HSE06 run on SrCa3Po4 (space group Pm-3m), +1% biaxial strain in the (110) plane finished: calculated lowest direct band-gap energy E_dir = 2.135 eV, median of the energy distribution of optical transitions = 5.137 eV, E_strain = 2.504 meV per atom, average of the two in-plane principal stresses (tension taken as positive) = 0.580 GPa
AM05 run on Rb2LiAsF6 (space group Fm-3m), -3.6% [001] uniaxial strain finished: calculated lowest direct band-gap energy E_dir = 4.875 eV
HSE06 run on ordered Ga0.75Al0.25P0.5As0.5 (space group Fmm2) finished: calculated lowest direct band-gap energy E_dir = 2.106 eV
r²SCAN run on lanthanum yttrium oxide (space group P-6m2), biaxial ε∥ = +0.8%, (0001) plane finished: calculated lowest direct band-gap energy E_dir = 2.603 eV
PBEsol run on Gd2S3-type Y2O3 (space group Pnma), at 10 GPa finished: calculated lowest direct band-gap energy E_dir = 2.562 eV [expt.: Y2O3 (bixbyite, Ia-3) at ambient pressure: band gap = 5.5 eV]
r²SCAN run on Cs2Rb2HgSb2 (space group R-3m) finished: calculated lowest direct band-gap energy E_dir = 1.196 eV
HSE12 run on Rb2PbSe2 (space group Ibam) finished: calculated lowest direct band-gap energy E_dir = 2.266 eV
SOGGA11-X run on BaHfPb2O6 (space group P4mm) finished: calculated lowest direct band-gap energy E_dir = 4.545 eV
HSE06@PBE run on Cs2SnF6 (space group Fm-3m) finished: calculated lowest direct band-gap energy E_dir = 8.127 eV
LDA+SOC run on Ga5AlP2As4 (space group Pmm2), strained +3.6% in shear between [010] and [001] finished: calculated lowest direct band-gap energy E_dir = 0.740 eV
HSE06 run on Tl6WO12 (space group R-3) finished: calculated lowest direct band-gap energy E_dir = 1.469 eV
HSE06 run on CdO (space group Fm-3m), +2% biaxial strain in the (001) plane, other dimensions held (remark: doubtful) finished: calculated lowest direct band-gap energy E_dir = 1.899 eV [expt.: CdO (Fm-3m): smallest direct gap = 2.26 eV (polycrystal, optical, degenerate n-type, annealed at 900 C, Burstein-shifted, photocurrent spectroscopy)]
HSE06 run on Cu2HgGeSeTe3 (space group Cm), +1.2% biaxial strain in the (001) plane (remark: doubtful) finished: calculated lowest direct band-gap energy E_dir = 0.314 eV
HSE06 run on Ta2Se5 (space group C2/c) finished: calculated lowest direct band-gap energy E_dir = 0.539 eV
PBE0 run on chlorotrifluoromethane (space group Cmc2_1), at 4 GPa finished: calculated lowest direct band-gap energy E_dir = 9.594 eV
HSE06 run on alpha-boron finished: calculated lowest direct band-gap energy E_dir = 2.504 eV [expt.: B (amorphous): smallest direct gap = 2.08 eV (298 K, onset of direct absorption, tentative assignment, 0.37 um film, optical absorption)]
DD-r2SCANH run on Ba2Al2O5 (space group P4/mmm), at 20 GPa finished: calculated lowest direct band-gap energy E_dir = 3.460 eV
LDA run on C8H9NOTe (space group P-1), at 1.5 GPa finished: calculated lowest direct band-gap energy E_dir = 2.327 eV
HSE06@PBE run on rock-salt sodium chloride finished: calculated lowest direct band-gap energy E_dir = 6.492 eV [expt.: band gap = 8.75 eV]
HSE06 run on ordered Sc0.5Al0.25Ga0.25N (space group Pm), at 20 GPa finished: calculated lowest direct band-gap energy E_dir = 3.127 eV
HSE06 run on HgSb2SeSCl2 (space group Cm), biaxial ε∥ = -2%, (100) plane finished: calculated lowest direct band-gap energy E_dir = 1.859 eV
HSEsol run on SrCu2O2 (space group I4_1/amd), cell parameters taken from BaCu2O2 finished: calculated lowest direct band-gap energy E_dir = 3.177 eV [expt.: unstrained SrCu2O2 (tetragonal, I41/amd): optical gap = 3.3 eV (direct, approximate)]
LDA run on carbon dioxide-III, at 2 GPa finished: calculated lowest direct band-gap energy E_dir = 7.080 eV
TPSSh run on scheelite-type barium tungstate (space group I4_1/a), -3.6% [001] uniaxial strain finished: calculated lowest direct band-gap energy E_dir = 5.823 eV